* orthorhombic W$_{2}$Ru$_{2}$Cu$_{3}$Ni (#69): r2SCAN meta-GGA a 7.128 Å, unit-cell parameter b 7.333 Å, unit cell dimension c 7.964 Å, volumetric mass density 13.07 g/cm3, mean nearest-neighbor separation 2.557 Å
* orthorhombic AuNCO (#63): r2SCAN+rVV10 ΔE$_{f}$ 0.39 eV per atom
* monoclinic Ga$_{4}$Al$_{3}$As$_{7}$ (#5), C2 site ordering, fraction of unlike pairs = 48%: DFT (PBEsol) volumetric mass density 4.559 g/cm3, mean nearest-neighbor separation 2.461 Å, a 12.72 Å, unit-cell parameter b 5.689 Å, unit cell dimension c 8.991 Å, β (conventional cell) 98.12 deg
* Sr2PdAg (P4/mmm): AM05 density of states N(E) averaged over approximately E$_{F}$ ± 0.2 eV 0.492 states/eV per atom, average Fermi velocity 5.749 10⁵ m/s
* orthorhombic WTi$_{2}$IrO$_{8}$ (#35): PET-OMat-S (machine-learned potential) compression modulus 222 GPa
* tetragonal BaCu$_{2}$O$_{2}$ (#141), biaxially strained by -3% in the (110) plane: r2SCAN meta-GGA atomic volume 16.2 Å³/atom; vs experiment: unstrained BaCu2O2 (I41/amd): volume 16.48 Å³/atom (diffraction)
* InGaAl4Sb2As4 (No. 12): r2SCAN meta-GGA volumetric mass density 5.479 g/cm3, mean nearest-neighbor separation 2.591 Å, a 6.685 Å, unit-cell parameter b 12.14 Å, unit cell dimension c 6.700 Å, β (conventional cell) 111.3 deg
* BaZnBiH (P3m1): DFT (PBEsol) atomic volume 23.6 Å³/atom
* ZnAt2 (P63mc): rev-vdW-DF2 (remark: doubtful) CBM effective mass 0.31 m_0
* orthorhombic Mg$_{2}$CuGaSe$_{4}$ (#40): PET-MAD-S 1.6 (machine-learned potential) polycrystalline transverse sound velocity 2.251 km s⁻¹, elastic Debye temperature θ$_{D}$ 259.8 K
* SnWO5 (C2), +3% uniaxial strain along [010]: evGW@r2SCAN (remark: doubtful: the k-points may have missed a band edge, or a crossing of bands) calculated E$_{gap}$ 4.71 eV
* orthorhombic Pb$_{2}$SnS$_{3}$ (#71), starting from the Immm structure: HSE06 hybrid DFT ΔE$_{f}$ -0.49 eV per atom
* cubic RuAu$_{7}$ (#225), fixed RuIr$_{7}$ cell: r2SCAN meta-GGA density of states N(E) averaged over approximately E$_{F}$ ± 0.2 eV 0.610 states/eV per atom, largest atomic spin magnetic moment 0.000 Bohr magnetons
* tetragonal Pb$_{2}$Sn$_{2}$STe$_{3}$ (#123): WC ΔE$_{f}$ -0.36 eV per atom
* tetragonal Cs$_{2}$FeBrF$_{6}$ (#139), antiferromagnetic order between adjacent (110) planes: mTASK largest atomic spin magnetic moment 4.382 Bohr magnetons
* LiCa2AgCl6 (R3), +2% biaxial strain in the (0001) plane: r2SCAN meta-GGA total energy per atom referenced to zero strain 2.488 meV/atom, average in-plane normal stress (+ tensile, − compressive) 0.870 GPa
* LiBSe2 (I-42d), -1% uniaxial strain along [001]: MS0 direction-averaged hole mass m$_{h}$ (harmonic mean) 0.414 m_0, median energy of optical transitions 6.759 eV, total energy per atom referenced to zero strain 0.227 meV/atom, tension-positive uniaxial stress -0.422 GPa
* tetragonal Ir$_{5}$CoAl$_{4}$ (#123), biaxially strained by -1% in the (001) plane: DFT (PBEsol) total energy per atom referenced to zero strain 2.275 meV/atom, average in-plane normal stress (+ tensile, − compressive) -2.812 GPa
* rhombohedral Zn$_{3}$In$_{2}$Se$_{6}$ (#146), uniaxial strain ε = +1.5% along [11$\bar{2}$0]: r2SCAN meta-GGA calculated direct band gap 1.368 eV
* Cr3Mg4Al4 (Cm): DFT (PBEsol) total magnetic moment per atom 0.90 Bohr magnetons per atom
* hexagonal RhCo$_{6}$Pt (#187): DFT (PBEsol) density of states N(E) averaged over approximately E$_{F}$ ± 0.2 eV 0.841 states/eV per atom, spin polarisation of the electronic states near the Fermi level -33.93 %, arithmetic mean of the Voigt and Reuss shear moduli 107.2 GPa, modulus of elasticity (Hill average) 280.7 GPa, elastic stiffness constant C$_{11}$ 379.5 GPa, elastic stiffness constant C$_{12}$ 196.5 GPa
* tetragonal RbNaPo (#129): DFT (PBEsol) ΔE$_{f}$ -0.86 eV per atom
* rhombohedral Co$_{3}$AgAu$_{2}$Sb$_{6}$ (#148): PET-OMat-S (machine-learned potential) arithmetic mean of the Voigt and Reuss shear moduli 32.65 GPa, modulus of elasticity (Hill average) 87.54 GPa, elastic stiffness constant C$_{11}$ 139.8 GPa, elastic stiffness constant C$_{12}$ 71.93 GPa, elastic stiffness constant C$_{13}$ 62.47 GPa, elastic stiffness constant C$_{33}$ 150.9 GPa
* monoclinic Cd$_{2}$As$_{3}$I (#15), biaxially strained by +2% in the (010) plane: r2SCAN meta-GGA CBM effective mass 0.28 m_0